[B3LYP] cubic SnBaO3, at the r²SCAN equilibrium geometry: calculated bandgap = 2.74 eV [experiment: band gap = 3.0 eV (cubic perovskite, indirect, approximate)]
[rev-vdW-DF2] PtSe2 (space group P-3m1, #164): calculated bandgap = 0.00 eV [experiment: PtSe2 (1T, P-3m1): band gap = 0.62 eV (film, bilayer, scanning tunneling spectroscopy)]
[HSE06 with spin-orbit coupling] GaYBa2Te5 (space group Cmc2_1, #36), using the r2SCAN-rVV10 relaxed structure: calculated bandgap = 0.82 eV [experiment: band gap = 1.08 eV (powder, diffuse reflectance)]
[r2SCAN0] CdSb (space group Pbca, #61): calculated bandgap = 1.29 eV [experiment: band gap = 0.5 eV]